| Crystal | Symmetry | Case | Theory | Volume [A^3/atom] | lab value |
|---|---|---|---|---|---|
| CsKAu2F8 | Imm2 | - | SG4 | 18.6 | - |
| Ta5MoN6 | P-6 | - | r²SCAN | 11.3 | - |
| rock-salt CdS | - | +0.5% biaxial strain in the (110) plane | HSE | 20.4 | unstrained CdS (F-43m): volume 24.81 Å³/atom (diffraction) |
| AlZrIn6 | P4/mmm | - | r²SCAN | 22.9 | - |
| Ti4WPd3 | P4/mmm | - | r²SCAN | 15.7 | - |
| ZnCuP2O7 | P1 | - | r²SCAN | 11.0 | - |
| MgC2 | C2/m | - | r²SCAN | 12.1 | - |
| half-Heusler TaRhSn | - | - | LDA | 18.7 | - |